Calculated properties

HfZrO4, (010) film, about 7 Å thick ({100} on the underlying tetragonal axes)
functional: HSE06
calculated minimum vertical band gap: 5.201 eV

LiSi2N3, (110) film, about 9 Å thick (on the ordered crystal's own axes)
functional: PBE0@PBE
calculated minimum vertical band gap: 5.917 eV

PtSnS4 (space group P2/m), nanosheet, 1L
functional: vdW-DF-cx
calculated minimum vertical band gap: 1.698 eV

wurtzite GaP (space group P63mc), (10-10) surface, 13.4 Å film
functional: HSE06@PBE
calculated minimum vertical band gap: 2.277 eV
experiment: GaP (P63mc): band gap 2.19 eV (nanostructure, film, 10 K, photoluminescence excitation)

SnGeO4 (space group P-421m), (100) face, 9.2 Å thin film
functional: PBE+D3(BJ)
calculated minimum vertical band gap: 1.298 eV

orthorhombic ZnSiN2, (100) face, 5.2 Å thin film
functional: PBEsol
calculated minimum vertical band gap: 2.492 eV

In2AlAs2Sb (space group Imm2), (010) surface, 8.6 Å film
functional: rSCAN
calculated minimum vertical band gap: 1.043 eV

monoclinic InSe, nanosheet, 1L
functional: PBEsol+D3
calculated minimum vertical band gap: 1.949 eV
experiment: bulk InSe (layered): smallest direct gap 1.42 eV (optical)

Al6C3SeS2, (10-10)-oriented film, film thickness ca. 10 Å, Miller–Bravais indices {11-20} in the underlying hexagonal lattice
functional: HSE06@PBE
calculated minimum vertical band gap: 2.427 eV

diamond-cubic Ge, (001) face, d_slab = 8.6 Å, hydrogen termination
functional: HSEsol
calculated minimum vertical band gap: 1.787 eV

AlGa2PAs2 (space group Imm2)
functional: HSE06@PBE
calculated minimum vertical band gap: 2.149 eV

In3PAs2 (space group I-4m2), (100) surface, 4.3 Å film
functional: rev-vdW-DF2
calculated minimum vertical band gap: 1.448 eV
experiment: bulk In3PAs2 (alloy, F-43m): band gap 0.7 eV (0 K, transmission edge and photoluminescence)

w-InN, (10-10) face, 9.2 Å thin film
functional: HSEsol
calculated minimum vertical band gap: 0.999 eV
experiment: bulk InN (P63mc): band gap 0.7 eV (approximate)

Cs2O (space group R-3m), (11-20) surface, 8.5 Å film
functional: PBE0@PBE
calculated minimum vertical band gap: 2.628 eV
experiment: bulk Cs2O (R-3m): smallest direct gap 2.2 eV (powder, 4.2 K, optical absorption)

TiHfGe2Te8 (space group Cm), nanosheet, 2-layer slab
functional: HSE06
calculated minimum vertical band gap: 1.009 eV

PtLi2F6 (space group P42/mnm), (001) face, 13.7 Å thin film
functional: HSE06@PBE
calculated minimum vertical band gap: 4.630 eV

Ga3PAs2 (space group Imm2)
functional: HSE03
calculated minimum vertical band gap: 1.676 eV

B3SbAs2 (space group Imm2), (010) face, 15.7 Å thin film
functional: r2SCAN
remark: doubtful: the gap is so narrow that the bands may be crossed or inverted
calculated minimum vertical band gap: 1.310 eV

GeSi3H, nanosheet, Cl substitution at the outermost H sites
functional: HSE06@PBE
calculated minimum vertical band gap: 1.202 eV

rock salt AgCl (space group Fm-3m), (001) face, 10.9 Å thin film
functional: LDA
calculated minimum vertical band gap: 2.061 eV
experiment: bulk AgCl (Fm-3m): smallest direct gap 5.15 eV

Bi2BrI5 (space group Cm), nanosheet, 4-layer slab
functional: r2SCAN+rVV10
calculated minimum vertical band gap: 2.517 eV

Cd2AsCl (space group P3m1), (11-20) face, 4.5 Å thin film
functional: HSE06
calculated minimum vertical band gap: 2.805 eV

RbBSe3 (space group P21/c), (010) surface, 18.4 Å film
functional: HSE06@PBE
calculated minimum vertical band gap: 2.717 eV

NbLuO4 (space group P21), (001) face, 16.0 Å thin film
functional: PBE
calculated minimum vertical band gap: 2.620 eV